Computed values

hexagonal InGaO3, +2.25% shear deformation between [0001] and [11-20] by HSE12 => theoretical smallest direct gap 4.026 eV [measured: unstrained InGaO3 (β-Ga2O3 type, C2/m): band gap 3.3 eV (approximate)]
CaMoSe4 (I41/a, no. 88), fixed SrMoSe4 cell by PBEsol (remark: doubtful: the gap is so narrow that the bands may be crossed or inverted) => theoretical smallest direct gap 0.223 eV
ScInPbCl6 (P312) by HSE06 => theoretical smallest direct gap 4.429 eV
Cd3HgS2Se2 (R3m), +2% biaxial strain in the (10-10) plane by PBEsol (remark: doubtful: the gap is so narrow that the bands may be crossed or inverted) => theoretical smallest direct gap 0.048 eV
Ga2Al2BN5 (Imm2) by vdW-DF-C09 => theoretical smallest direct gap 3.186 eV
NaZnAs (P4/nmm, no. 129) by RS-DDH => theoretical smallest direct gap 0.981 eV
BiSbTe2Br2 (Pm, no. 6) by HSE06+D3 => theoretical smallest direct gap 1.550 eV
CdIn2PbO6 (R3) by r2SCAN => theoretical smallest direct gap 0.783 eV
Ba2ScTaO6 (P4/mmm, no. 123) by WC => theoretical smallest direct gap 2.900 eV [measured: Ba2ScTaO6 (Fm-3m): band gap 4.66 eV (powder, diffuse reflectance)]
Ca4As2BrI (R-3m, no. 166), +4.5% shear deformation between [11-20] and [1-100] by HLE17 => theoretical smallest direct gap 2.176 eV
rhombohedral Al4C3, uniaxially strained by +3% along [11-20] by r2SCAN+D4 => theoretical smallest direct gap 2.319 eV
RbZnSb (P63/mmc, no. 194), fixed KZnSb cell by PBEsol => theoretical smallest direct gap 0.709 eV
LiThNSe (R-3m), +4.5% shear strain between [11-20] and [1-100] by MGGAC => theoretical smallest direct gap 2.514 eV
monoclinic As2Se3 (P21/c, no. 14), uniaxially strained by -3% along [001] by rVV10 => theoretical smallest direct gap 1.253 eV [measured: unstrained As2Se3 (phase not stated): smallest direct gap 2.0 eV (single crystal, 300 K, optical absorption)]
KLaSTe (R3m, no. 160) by DD-PBE0 => theoretical smallest direct gap 3.186 eV
Sr2SSe (R-3m, no. 166) by HSE06 => theoretical smallest direct gap 3.780 eV
HfSSe (C2/m, no. 12) by HSE06 => theoretical smallest direct gap 1.387 eV
CsRb3Sr2Ca2As4 (Fmm2, no. 42) by r2SCAN0 => theoretical smallest direct gap 2.816 eV
Lu2HfO5 (C2/c) by PBE0+SOC => theoretical smallest direct gap 7.023 eV
K4SSe (R-3m, no. 166) by RS-DDH => theoretical smallest direct gap 4.147 eV
Rb2SnCd2Te4 (C2/m, no. 12), fixed Rb2SnZn2Te4 cell by r2SCAN+SOC => theoretical smallest direct gap 1.309 eV
Na3Mg2BiO6 (C2/m, no. 12) by LDA => theoretical smallest direct gap 2.080 eV
Na6S2Se (I4/mmm) by HISS => theoretical smallest direct gap 3.698 eV
CuCN (P6mm, no. 183), fixed AuCN cell by GW (G0W0@r2SCAN) => theoretical smallest direct gap 2.588 eV
SrAl2O4 (C2), +1.5% biaxial strain in the (010) plane by rev-vdW-DF2 => theoretical smallest direct gap 4.243 eV [measured: unstrained SrAl2O4 (P21): band gap 6.5 eV]
TiSnPtS6 (R3, no. 146), 2 GPa by r2SCAN+D3(BJ) => theoretical smallest direct gap 0.875 eV
MgTi2O5 (Pmmn) by evGW@r2SCAN => theoretical smallest direct gap 6.750 eV [measured: MgTi2O5 (Cmcm): band gap 3.6 eV (298 K)]
MgTa2O6 (C2/m, no. 12) by HSE12s+SOC (remark: doubtful: the cells may differ in a second way, such as a distortion that only some of them made, so their differences needn't come from the stated change) => theoretical smallest direct gap 6.482 eV [measured: MgTa2O6 (P42/mnm): band gap 4.28 eV (absorption edge in optical transmission)]
CdZnSeTe (I212121, no. 24), 2 GPa by optB88-vdW => theoretical smallest direct gap 0.659 eV
MgZn2O3 (P3m1, no. 156) by LDA (VWN) => theoretical smallest direct gap 1.252 eV [measured: MgZn2O3 (alloy, P63mc): band gap 3.99 eV (film, optical transmission)]
Li2MgZnSb2 (P-4m2) by HSE06 => theoretical smallest direct gap 1.527 eV
Sc2In3N5 (Imm2, no. 44) by TPSSh => theoretical smallest direct gap 1.554 eV